Formula; Space group; Case; Method; ρ(300 K) [uOhm cm]; experimental value
NbMoRuC; P6̄m2; -; DFT (PBEsol); 36.0; -
MoPt; Pmma; +2.25% biaxial strain in the (010) plane; DFT (PBEsol); 22.3; -
Al; Fm-3m; -; r2SCAN meta-GGA; 2.1; resistivity 2.655 μΩ cm (293 K, 99.96% pure)
CaCuO₂; P4/mmm; biaxial ε∥ = +1%, (100) plane; DFT (PBEsol); 6.8; -
4H hexagonal Ag; -; -; DFT (PBEsol); 1.9; Ag (Fm-3m): resistivity 1.59 μΩ cm (DC)
B2 MgLa; Pm-3m; +2% uniaxial strain along [001]; DFT (PBEsol); 41.9; -
NiCuAl; P3m1; -; r2SCAN meta-GGA; 7.8; -
ε-TiH₂; I4/mmm; -; r2SCAN meta-GGA; 22.4; TiH2 (Fm-3m): resistivity 71 μΩ cm (polycrystal, 298 K, AC impedance at 10 Hz)
Pd; -; -; DFT (PBEsol); 8.2; resistivity 10.8 μΩ cm (293 K)
PtCu₃; Pmmm; -; DFT (PBEsol); 3.3; PtCu3 (disordered fcc (A1), Fm-3m): resistivity 1.8 μΩ cm (298 K, phonon part only, residual resistivity subtracted)
Ta₂NbCN₂; P3m1; -; DFT (PBEsol); 18.9; -
bcc Rb; -; biaxial ε∥ = +0.8%, (111) plane; r2SCAN meta-GGA; 5.4; unstrained Rb (bcc, Im-3m): resistivity 12.5 μΩ cm (293 K)